According to r²SCAN, UMoO6 (space group R3) has a ρ of 5.98 g cm⁻³, an E_hull (compound itself excluded from the hull) of 116 meV/atom and a cohesive energy of 6.08 eV/atom. At the r²SCAN level, orthorhombic W2CoB2 (space group Immm) shows an atomic volume of 10.2 A^3/atom. As measured, W2CoB2 (Immm) has a volume of 10.26 Å³/atom (diffraction). At the r²SCAN level, an interstitial H atom (H_i) in orthorhombic Nb7B4C4 (space group Immm) shows a binding energy E_b of one inserted H atom of -0.95 eV, a volume occupied by a single inserted H atom of 2.2 Å^3 and a change in total cell magnetisation on addition of one hydrogen atom of 0.00 μ_B. According to VASP (PBEsol with hybrid band edges), MoSe2, doped with 10^20 cm⁻³ Nb, grown at 1100 °C with anion share 0.65 (remark: in holes, at the solubility limit) has a log10 doping limit (cm⁻³) of 20.77.